Calculated properties

Calculations on Hf$_{2}$TiNbN$_{4}$ (hafnium titanium niobium nitride) (space group Pmmm, No. 47) with PBEsol yield a lattice constant a of 3.104 Å, a lattice constant b of 4.402 Å and a lattice constant c of 6.245 Å.

With PBE, we obtain for rocksalt yttrium nitride (space group Fm$\bar{3}$m, No. 225) a lattice constant a of 4.905 Å. As measured, YN (Fm-3m) has a = 4.894 Å (diffraction).

Calculations on substitutional Ga on the Si site in CrB-type calcium monosilicide (25% Ga) with PBEsol yield a lattice constant a of 4.463 Å, a lattice constant b of 10.76 Å, a lattice constant c of 3.952 Å and a change in volume per atom of 2.810 %.

With PBEsol, we obtain for In5As4Sb (space group Cm) a lattice constant a of 14.48 Å, a lattice constant b of 4.371 Å, a lattice constant c of 10.70 Å and a β of the conventional cell of 119.6 °.

With LDA, we obtain for intermetallic Ti$_{4}$NbReIr$_{2}$ (space group R$\bar{3}$m, No. 166) a lattice constant a of 4.355 Å and a lattice constant c of 21.32 Å.

With PBE+D3(BJ), we obtain for hafnium ditelluride (space group P$\bar{3}$m1, No. 164) a lattice constant a of 3.882 Å and a lattice constant c of 6.552 Å. In the lab, it shows a = 3.951, c = 6.658 Å.

Calculations on ordered In$_{0.8}$Al$_{0.2}$P (space group R3m, No. 160) with PBE yield a lattice constant a of 4.149 Å, a lattice constant c of 50.88 Å, a density of 4.212 g/cm³, a mean distance to the nearest neighbour of 2.515 Å and a shortest distance between two atoms of 2.375 Å.

With PBEsol, we obtain for substitutional Te on the Br site in LiH$_{2}$OBr (space group Cmcm, No. 63) (25% Te) a lattice constant a of 8.629 Å, a lattice constant b of 7.985 Å, a lattice constant c of 7.408 Å, a mean distance from the doped site to its 2 nearest neighbours of 2.431 Å and a change in volume per atom of 4.348 %.

With PBEsol, we obtain for ordered In$_{0.8}$Ga$_{0.2}$P (space group Imm2, No. 44) a lattice constant a of 4.089 Å, a lattice constant b of 20.48 Å, a lattice constant c of 5.792 Å, a density of 4.682 g/cm³, a mean distance to the nearest neighbour of 2.470 Å and a mean distance from P to its 4 nearest neighbours of 2.509 Å.

Calculations on Sn substituting for In (4-fold site) in In2CS (space group P3m1) (under +1% of biaxial strain in the (0001) plane (on the ordered crystal's own axes), 25% Sn) with PBEsol yield a lattice constant a of 3.828 Å, a lattice constant c of 6.680 Å, a mean distance from the doped site to its nearest neighbour of 2.175 Å and a change in volume per atom of 1.417 %.

With PBE+D3(BJ), we obtain for α-gold monoselenide a lattice constant a of 11.79 Å, a lattice constant b of 3.794 Å, a lattice constant c of 8.389 Å, a density of 9.950 g/cm³, a mean distance to the nearest neighbour of 2.475 Å and a β of the conventional cell of 100.9 °.

Calculations on TiAl2 (space group I41/amd) with LDA yield a lattice constant a of 3.894 Å, a lattice constant c of 23.90 Å, a density of 3.733 g/cm³, a mean distance to the nearest neighbour of 2.687 Å and a shortest distance between two atoms of 2.678 Å. In experiments on it, a = 3.971 Å (η, HfGa2 type) and the density is 3.512 g/cm³ (X-ray density).

With PBE, we obtain for a (010)-oriented film of intermetallic TaMo (about 9 Å thick ({110} on the underlying cubic axes)) a lattice constant a of 3.237 Å, a lattice constant b of 4.481 Å, a mean distance to the nearest neighbour of 2.737 Å and a height between the outermost atoms of 6.985 Å.

With PBE, we obtain for substitutional Pb on the Ga site in chalcopyrite silver gallium selenide (25% Pb) a lattice constant a of 6.091 Å, a lattice constant c of 11.77 Å, a mean distance from the doped site to its 4 nearest neighbours of 2.828 Å and a change in volume per atom of 5.982 %.

Calculations on intermetallic MgLaTl (space group P$\bar{6}$2m, No. 189) with PBE yield a lattice constant a of 7.873 Å, a lattice constant c of 4.860 Å, a density of 7.019 g/cm³, a mean distance to the nearest neighbour of 3.154 Å and a mean distance from Tl to its 9 nearest neighbours of 3.237 Å. Measurements on MgLaTl (P-62m) find a = 7.813, c = 4.778 Å (diffraction).

Calculations on substitutional vanadium on the Ti site (site 3 of 3) in Ti$_{3}$HfC$_{2}$N$_{2}$ (space group Pm, No. 6) (1 in 12) with r2SCAN yield a lattice constant a of 5.328 Å, a lattice constant b of 3.081 Å, a lattice constant c of 5.346 Å, a mean distance from the doped site to its 6 nearest neighbours of 2.134 Å and a change in volume per atom of -0.675 %.

Calculations on In substituting for Cd in Pb3CdTe4 (space group R-3m) (1 in 4) with PBEsol yield a lattice constant a of 4.481 Å, a lattice constant c of 43.94 Å, a mean distance from the doped site to its 6 nearest neighbours of 3.096 Å and a change in volume per atom of 0.490 %.

With PBE, we obtain for InAlO3 (space group R3m) a lattice constant a of 3.276 Å and a lattice constant c of 18.14 Å.

Calculations on PtSeTe (space group P3m1, No. 156) with PBE yield a lattice constant a of 3.950 Å, a lattice constant c of 5.226 Å, a density of 9.446 g/cm³, a mean distance to the nearest neighbour of 2.627 Å and a shortest distance between two atoms of 2.605 Å.

Calculations on substitutional Co on the Ni site in nickel monoaluminide (space group P4/mmm, No. 123) (under -1% of biaxial strain in the (001) plane, 1 in 16) with PBE yield a lattice constant a of 2.864 Å, a lattice constant c of 2.928 Å, a mean distance from the doped site to its 8 nearest neighbours of 2.491 Å and a change in volume per atom of -0.205 %.

Calculations on TiVCN (space group P4/mmm) with r2SCAN yield a lattice constant a of 2.956 Å, a lattice constant c of 4.242 Å, a density of 5.593 g/cm³, a mean distance to the nearest neighbour of 2.090 Å and a shortest distance between two atoms of 2.090 Å.

With PBE+D3(BJ), we obtain for TiSTe (space group P3m1, No. 156) a lattice constant a of 3.511 Å, a lattice constant c of 6.101 Å, a density of 5.290 g/cm³, a mean distance to the nearest neighbour of 2.521 Å and a mean spacing of the layers of 6.101 Å.

Calculations on substitutional H on the F site in chromium(III) fluoride (space group R$\bar{3}$c, No. 167) (1 in 24) with PBE yield a lattice constant a of 5.037 Å, a lattice constant c of 13.32 Å, a mean distance from the doped site to its 2 nearest neighbours of 1.802 Å and a change in volume per atom of -0.700 %.

Calculations on gold(III) oxide (space group Fdd2, No. 43) with r2SCAN yield a lattice constant a of 10.56 Å, a lattice constant b of 12.89 Å and a lattice constant c of 3.902 Å. As measured, it has a = 10.52, b = 12.827, c = 3.838 Å (diffraction, on the paper's own axes).